{"formula": "perovskite KMgF3", "sg": "Pm-3m", "xc": "PBEsol", "G_VRH [GPa]": 47.03, "VRH-averaged elastic modulus E [GPa]": 116.1, "C11 [GPa]": 139.0, "C12 [GPa]": 39.78, "C44 [GPa]": 45.38, "observed": "shear modulus 48.8 GPa, C11 138.5 GPa (298 K, ultrasonic pulse superposition), C12 44.1 GPa (298 K, ultrasonic pulse superposition), C44 50 GPa (298 K, ultrasonic pulse superposition)"}
{"formula": "GaAl2NSb2", "sg": "Cm", "xc": "PBEsol", "density of states N(E) averaged over approximately E_F ± 0.2 eV [states/eV per atom]": 0.127, "G_VRH [GPa]": 35.91, "VRH-averaged elastic modulus E [GPa]": 92.67, "ν_H": 0.290, "longitudinal sound speed in the polycrystalline material [km s⁻¹]": 4.915, "isotropic aggregate V_S [km s⁻¹]": 2.671}
{"formula": "hexagonal close-packed Re", "case": "biaxial ε_∥ = -1.2%, (0001) plane", "xc": "PET-OMAD-S (machine-learned potential)", "strain energy per atom [meV/atom]": 6.495, "⟨σ_∥⟩ (tension positive) [GPa]": -5.830}
{"formula": "SnSi3", "sg": "P-4m2", "xc": "r2SCAN", "computed energy gap [eV]": 0.39}
{"formula": "cubic Laves phase SrPd2", "sg": "#227", "xc": "PBE", "density of states N(E) averaged over approximately E_F ± 0.2 eV [states/eV per atom]": 0.426}
{"formula": "SbPS4", "sg": "I-4", "xc": "PET-MAD-S 1.6 (machine-learned potential)", "formation enthalpy [eV atom⁻¹]": -0.17}
{"formula": "monoclinic CuAl", "sg": "#10", "case": "same cell size and shape as AgAl", "xc": "LDA", "density of states N(E) averaged over approximately E_F ± 0.2 eV [states/eV per atom]": 0.394}
{"formula": "VWN", "sg": "P4/nmm", "xc": "PBE", "formation enthalpy [eV atom⁻¹]": -0.34}
{"formula": "rhombohedral RbO3Cl", "sg": "#160", "case": "same cell size and shape as RbO3Br", "xc": "r2SCAN", "bulk modulus [GPa]": 17}
{"formula": "RhCuAl2", "sg": "P4/mmm", "xc": "PBEsol", "lowest zone-center optical phonon frequency (negative if imaginary) [cm⁻¹]": 133.2, "phonon contribution to the basal-plane electrical resistivity at 300 K [μΩ·cm]": 11.31, "phonon-limited electrical resistivity ρ_c at 300 K [μΩ·cm]": 8.777, "electron mean free path at 300 K [nm]": 16.48}
{"formula": "pyrite FeS2", "sg": "Pa-3", "xc": "PBEsol", "G_VRH [GPa]": 151.8, "VRH-averaged elastic modulus E [GPa]": 356.6, "C11 [GPa]": 455.5, "C12 [GPa]": 46.15, "C44 [GPa]": 124.1, "observed": "shear modulus 125.8 GPa (pyrite), Young's modulus 299.9 GPa (pyrite), C11 381.8 GPa (cubic, single crystal), C12 31 GPa (pyrite, single crystal, 298 K), C44 109.4 GPa (single crystal, 300 K)"}
{"formula": "tetragonal Ba2ZnN2", "sg": "#139", "xc": "r2SCAN", "remark": "doubtful", "directionally averaged hole effective mass (harmonic mean) [m0]": 0.719}
{"formula": "cubic CsGeBr3", "sg": "Pm-3m", "xc": "HSE06@PBE", "computed smallest direct gap [eV]": 0.779}
{"formula": "tetragonal InAl2P2N", "sg": "#119", "xc": "PET-OMAD-S (machine-learned potential)", "C11 [GPa]": 167.1, "C12 [GPa]": 62.98, "C13 [GPa]": 81.88, "C33 [GPa]": 100.6, "C44 [GPa]": -18.34}
{"formula": "InScN2", "sg": "R3m", "xc": "PET-OMat-S (machine-learned potential)", "lowest zone-center optical phonon frequency (negative if imaginary) [cm⁻¹]": 105.9, "lattice thermal conductivity at 300 K, averaged over x, y and z [W/m·K]": 62.19, "κ_lat ⊥ c at 300 K [W/m·K]": 72.63, "lattice thermal conductivity in the c direction at 300 K [W/m·K]": 41.30, "average κ_L at 300 K (isotopically pure) [W/m·K]": 62.51}
{"formula": "rhombohedral Sb", "sg": "#166", "case": "P = 0.5 GPa", "xc": "LDA", "remark": "doubtful", "density of states N(E) averaged over approximately E_F ± 0.2 eV [states/eV per atom]": 0.070}